Calculated properties

We ran SevenNet-l3i5 (machine-learned potential) on Al5InN6 [R3] and found that its formation energy from the elements is -1.16 eV/atom.
When GeO8SiSn2 [Pm] (under biaxial strain of +1% in the (001) plane) is calculated with MACE-MPA-0 (machine-learned potential), the E_strain is 2.006 meV per atom and the half-trace of the in-plane stress tensor (compression negative) is 2.995 GPa.
When BiSbTe4 [P-6m2] is calculated with rev-vdW-DF2, the calculated energy gap is 0.00 eV.
In experiments on SZn (P63mc), the band gap is 3.85 eV (4H). When 4H-SZn (P63mc symmetry prior to optimization) is calculated with GW (G0W0@PBE), the calculated energy gap is 3.18 eV.
When WO3 (P6/mmm) is measured, the volume is 14.99 Å³/atom (diffraction). We ran PET-OMat-S (machine-learned potential) on hexagonal WO3 [P6/mmm] and found that its average volume per atom is 15.7 Å3/atom.
We ran PBE on a sheet of Hf4S3Te3Se2 (+1% biaxial strain in its plane) and found that its E_strain is 1.652 meV per atom and its mean normal membrane stress (tension positive) is 0.759 N/m.
We ran r²SCAN on CN3Ti8 [C222] (under biaxial strain of +1.2% in the (001) plane) and found that its electronic density of states near the Fermi level (within about 0.4 eV) is 0.474 states/eV per atom, its E_strain is 3.325 meV per atom and its half-trace of the in-plane stress tensor (compression negative) is 3.659 GPa.
We ran PBEsol on wurtzite CdS [P6_3mc] (starting prototype: wurtzite) and found that its relative energy E_rel (reference: P63mc structure) is -0.91 meV per atom.
We ran LDA on GaN2Sc [P4/mmm] (remark: without LO-TO splitting) and found that its highest Γ-point phonon frequency is 568 cm⁻¹.
We ran r²SCAN on MoSTe3W [P3m1] (under biaxial strain of +1.2% in the (0001) plane) (remark: doubtful: the gap is so narrow that the bands may be crossed or inverted) and found that its calculated direct band gap is 0.342 eV.
We ran PBE on Pb2ScTaO6 [P4/mmm] and found that its average volume per atom is 13.8 Å3/atom.
When a sheet of TiMoSe2Te2 (on the lattice of WMoSe2Te2) is calculated with PBEsol, the electronic density of states near the Fermi level (within about 0.2 eV) is 0.596 states/eV per atom.
We ran SevenNet-l3i5 (machine-learned potential) on GeMgO5Ti [Amm2] and found that its Voigt–Reuss–Hill shear modulus is 67.05 GPa, its Hill Young's modulus EH is 176.3 GPa, its Voigt-Reuss-Hill Poisson ratio ν_VRH is 0.315, its isotropic aggregate VP is 7.787 km/s, its aggregate shear-wave velocity VS is 4.049 km/s and its Debye characteristic temperature from elastic data is 599.2 K.
We ran PBEsol on AuCu3Sn4 [C2/m] (+1.5% shear strain between [010] and [100]) and found that its electronic density of states near the Fermi level (within about 0.2 eV) is 0.317 states/eV per atom and its E_strain is 0.485 meV per atom.
We ran PBEsol on FeNiPt [P3m1] (under biaxial strain of -1% in the (0001) plane) and found that its net spin moment is 1.25 μ_B/atom.
We ran r²SCAN on MnNi2Co [P3m1] (remark: doubtful: it includes the strain energy of another functional's geometry) and found that its formation energy from the elements is 0.17 eV/atom.
We ran HSE06@PBE on an atomically thin sheet of Ga2SSe (isotropic in-plane strain of -0.5%) and found that its calculated direct band gap is 3.571 eV.
We ran r²SCAN on Ag2CuSn [P3m1] (P = 10 GPa) and found that its volumetric change is -8.834 %.
In the lab, AlAs (F-43m) shows a bulk modulus of 77.9 GPa (zincblende). We ran optB88-vdW on zinc-blende AlAs and found that its bulk elastic modulus is 67 GPa.
We ran LAK on N5Ti4Zr [Immm] and found that its calculated energy gap is 0.00 eV.
We ran vdW-DF-C09 on IrO4W [P-6m2] and found that its electronic density of states near the Fermi level (within about 0.2 eV) is 0.976 states/eV per atom.
Experimentally, Fe (Im-3m) has a shear modulus of 81.6 GPa (293 K), a Young's modulus of 211.9 GPa (single crystal, resonant ultrasound at room temperature), a C11 of 237 GPa (bcc, 250 K), a C12 of 141 GPa (α, single crystal), a C44 of 116 GPa (α (ferrite), single crystal) and a Poisson's ratio of 0.293 (293 K). We ran EAM (force field) on alpha-Fe and found that its Voigt–Reuss–Hill shear modulus is 80.38 GPa, its Hill Young's modulus EH is 207.7 GPa, its stiffness matrix element C11 is 227.7 GPa, its stiffness matrix element C12 is 135.8 GPa, its stiffness matrix element C44 is 116.8 GPa and its Voigt-Reuss-Hill Poisson ratio ν_VRH is 0.292.
We ran PET-OMat-S (machine-learned potential) on MoSi8W3 [P2/m] and found that its Voigt–Reuss–Hill shear modulus is 158.6 GPa and its Hill Young's modulus EH is 380.6 GPa.
When K6NbO16Ta [C2] (under biaxial strain of -2% in the (001) plane) is calculated with MACE-MPA-0+D3(BJ) (machine-learned potential), the average volume per atom is 15.4 Å3/atom.
We ran PBEsol on BaS4Sc2Zr [C2/m] (under biaxial strain of +0.75% in the (001) plane) and found that its electronic density of states near the Fermi level (within about 0.2 eV) is 0.407 states/eV per atom.
When CN3Nb2Ta2 [I4/mmm] (P = 7.5 GPa) is calculated with CHGNet 0.3.0 (machine-learned potential), the average volume per atom is 10.8 Å3/atom.
We ran LDA on Li2MoO6Sn [R-3] (under biaxial strain of -4.5% in the (0001) plane) (remark: without LO-TO splitting) and found that its highest Γ-point phonon frequency is 872 cm⁻¹.
In the lab, NV (Fm-3m) shows a formation enthalpy of -217.2 kJ/mol (298 K). When NV [P6_3mc] is calculated with r²SCAN (remark: doubtful: it includes the strain energy of another functional's geometry), the formation energy from the elements is -0.98 eV/atom.
When hexagonal close-packed Ru (under biaxial strain of +1.5% in the (10-10) plane) is calculated with PBE (remark: without LO-TO splitting), the highest Γ-point phonon frequency is 227 cm⁻¹.
We ran optB88-vdW on HLaO [Fddd] (P = 6 GPa) and found that its average volume per atom is 16.5 Å3/atom.
When GaLa2O6Ti [R-3] is calculated with PBE (remark: doubtful: the gap is so narrow that the bands may be inverted), the electron band mass is 1.92 m₀.
When Bi4CdGa4Ni [C222] (P = 4.5 GPa) is calculated with PBEsol, the distance from Ni to its farthest first-shell neighbor is 2.737 angstrom and the volumetric change is -6.799 %.